First-principles data

Al4 As3 P1 (Pmm2), under biaxial strain of +1.5% in the (001) plane by r²SCAN (remark: doubtful) → electron effective mass 0.33 mₑ
Nb1 P1 (P6_3/mmc) by GGA-PBEsol → volume per atom 15.8 Å3/atom
Cl1 F1 Sr1 (P4/nmm) by revPBE+D3(BJ) → ΔHf -3.54 eV atom⁻¹
Cs2CdSeSO6 (R-3m), R-3m order with 100% unlike pairs by GGA-PBEsol → volume per atom 17.9 Å3/atom
Ge5SnSiC5 (Pm), -1% uniaxial strain along [010] by GGA-PBEsol → lattice parameter a 6.168 Å, cell parameter along the b axis 3.217 Å, lattice constant c 8.345 Å, calculated density 5.719 g/cm^3, average nearest-neighbor distance 1.926 Å, minimum distance from C to its nearest neighbors 1.564 Å
GeBiSbSe4 (R3m), +1.5% biaxial strain in the (0001) plane by PET-OMat-S (machine-learned potential) (remark: doubtful: it relaxed to a cell whose proportions differ from the given one's by over 8%) → volume per atom 26.0 Å3/atom
C8 Co5 (F-43m) by optB88-vdW (remark: doubtful) → near-Fermi-level density of states (DOS, window half-width ≈ 0.4 eV) 0.592 states/eV per atom
Mg1 N2 Sn1 (P3m1) by mBJ → electron effective mass 0.16 mₑ
Ga1 In1 N4 Sc2 (Cmmm) by PET-OMat-S (machine-learned potential) → volume per atom 11.6 Å3/atom
Cl6 Cs2 Pb1 Sn1 (P4/mmm), under biaxial strain of -1% in the (001) plane by GGA-PBE → volume per atom 35.2 Å3/atom
Li1 Pd2 Zn1 (Fm-3m) by PET-MAD-S 1.6 (machine-learned potential) → volume per atom 13.5 Å3/atom
Ge1 Ni3 Pt1 Si3 (Pm), under biaxial strain of +1.6% in the (001) plane by rVV10 → volume per atom 14.0 Å3/atom
Cu4 Li3 Nb1 O8 (C2/m), -2.4% [001] uniaxial strain by MACE-MPA-0 (machine-learned potential) → strain energy per atom 2.911 meV per atom, uniaxial stress σ (positive in tension) -3.940 GPa
Bi1 O3 Ti1 (R3m) by GGA-PBE → near-Fermi-level density of states (DOS, window half-width ≈ 0.4 eV) 0.566 states/eV per atom
Cu3 Rh1 (R-3m) by PET-OMat-S (machine-learned potential) → volume per atom 12.6 Å3/atom
W4HfCN4 (R3m) by MACE-MPA-0 (machine-learned potential) (remark: without LO-TO splitting) → highest-frequency Γ mode without LO–TO splitting 604 1/cm
Sr2HfZrO6 (Amm2) by GGA-PBE → electron effective mass 0.59 mₑ
ZrTiTa4Si12 (P2) by LAK (remark: doubtful: it includes the strain energy of another functional's geometry) → ΔHf -0.38 eV atom⁻¹
Sn2MgO3 (Cmm2) by r²SCAN → calculated density 4.812 g/cm^3, average nearest-neighbor distance 2.061 Å, lattice parameter a 5.395 Å, cell parameter along the b axis 16.18 Å, lattice constant c 4.897 Å, average nearest-neighbor distance at the 4-coordinate Mg site 1.988 Å
Hf3 Se8 V1, nanosheet, in-plane εxx = εyy = +0.8% by revPBE (remark: doubtful) → E_vac − EF 5.13 eV
Ge2 S1 Se1 (P2_1/m), -2.4% [100] uniaxial strain, lateral dimensions fixed by GLLB-SC (remark: doubtful) → direction-averaged hole mass mh (harmonic mean) 0.430 mₑ
Co6 Fe1 Mn1 (Fm-3m) by GGA-PBE (remark: doubtful) → near-Fermi-level density of states (DOS, window half-width ≈ 0.2 eV) 1.433 states/eV per atom, spin polarization near the Fermi level -20.89 %
O3 Y2 (P2_1/m), under biaxial strain of -0.75% in the (010) plane by LDA → volume per atom 12.9 Å3/atom [lab value: unstrained O3 Y2 (Ia-3): volume 14.90 Å³/atom (295 K, diffraction)]
Ge1 Se1 Sn1 Te1 (R3m), ε_biax = +1% in the (11-20) plane, all other strains zero by PBE0@PBE → theoretical minimum direct band gap 1.165 eV
GdYGe2 (Amm2), +1% biaxial strain in the (100) plane by GGA-PBEsol → volume per atom 22.6 Å3/atom
Ga1 N1 (Fmm2), external pressure of 1.5 GPa by HSEsol → theoretical minimum direct band gap 2.715 eV [lab value: Ga1 N1 (hexagonal, P63mc) at ambient pressure: band gap 3.4 eV]
Ba2 Br1 Cl5 Cs2 (Cmmm) by GGA-PBEsol (remark: doubtful) → direction-averaged hole mass mh (harmonic mean) 2.486 mₑ
O4 Si1 Sn1 (P2), +2% [010] uniaxial strain, lateral dimensions fixed by PBEsol+D3 → direction-averaged hole mass mh (harmonic mean) 4.000 mₑ
O4 Si1 Ti1 (Cmmm), +0.8% [100] uniaxial strain by rigid-ion Morse (force field) → strain energy per atom 0.605 meV per atom, uniaxial stress σ (positive in tension) 2.522 GPa
Al1 In1 Li2 Se4 (I-4) by PET-MAD-S 1.6 (machine-learned potential) → incompressibility 36 GPa
cubic LaTiO3 (Pm-3m) by GGA-PBEsol → near-Fermi-level density of states (DOS, window half-width ≈ 0.2 eV) 0.394 states/eV per atom
HgZnS2 (P3m1), +3% uniaxial strain along [11-20], other dimensions held by GGA-PBEsol → average nearest-neighbor distance 2.396 Å, minimum distance from Zn to its nearest neighbors 2.328 Å, maximum distance from Zn to its first-shell neighbors 2.421 Å